Q: What does r2SCAN+rVV10 give for Hf2B3 [R-3m, #166]?
A: The mean atomic volume is 11.1 Å^3/atom.

Q: What does r2SCAN give for the (11-20) surface of Cu4BiP10 [R3m]?
A: The WF is 5.46 eV.

Task: estimate the the study of adsorption in HSE06+D4 (starting from r2SCAN's structures) result for the (0001) surface of Mg7Ga [P-6m2].
Answer: HSE06-D4 Ead of Cl -2.03 eV

Task: estimate the HSE06 result for BaAl4O7 [Pnma, #62].
Answer: theoretical Eg (direct) 6.13 eV

Task: estimate the r2SCAN result for Zn2Mn2Nb2O9 [P-3c1, #165].
Answer: average surface energy of the equilibrium crystal shape 0.85 J/m2, percentage of total facet area from the dominant form in the equilibrium morphology 37 %, flatness of the Wulff polyhedron 1.31, equilibrium crystal shape (ECS) elongation 1, sphericity (Wulff construction) 0.89 and energy of formation of a 5 nm nanocrystal -2.229 eV atom⁻¹

Q: What does RPBE give for the (001) facet of HoCo2Ge2 [I4/mmm, #139] (remark: on the Ho side of (001), next to Ge and Ho)?
A: The DFT-RPBE H2 dissociation barrier starting from the gas-phase molecule is 0.619 eV and the ETS for H2 dissociation in RPBE is 0.62 eV.

Q: What does r2SCAN+U give for the (110) facet of CuNiMnO4 [Imma, #74]?
A: The surface formation energy is 1.20 J/m2.

Experimentally, Cu2ZnSiTe4 (I-42m) has a density of 5.77 g/cm³ (stannite, 300 K, X-ray).
Q: What does r2SCAN+rVV10 give for stannite Cu2ZnSiTe4 [I-42m]?
A: The ρ_calc is 5.80 g/cc, the formation energy ΔEcp relative to the most competing phases is 11 meV atom⁻¹ and the cohesive energy of the solid is 3.30 eV atom⁻¹.

Experimentally, MgTa2O6 (P42/mnm) has a band gap of 4.28 eV (absorption edge in optical transmission).
Q: What does HSE06 give for magnesium tantalate (MgTa2O6) [Pm-3, #200]?
A: The theoretical E_gap is 4.52 eV.

Task: estimate the the study of a defect (r2SCAN, against HSE06's band edges) result for an oxygen vacancy in Mg2ZnO3 [Cmc21, #36].
Answer: defect formation energy (DFE) with EF at the center of the band gap, under defect-favoring growth conditions 1.75 eV

Task: estimate the r2SCAN result for SrIr4In2Ge4 [I-42m, #121].
Answer: net magnetic moment μ 0.00 μB/atom

Task: estimate the r2SCAN result for Ca2Eu2In2N [I41/amd, #141].
Answer: compression modulus 46 GPa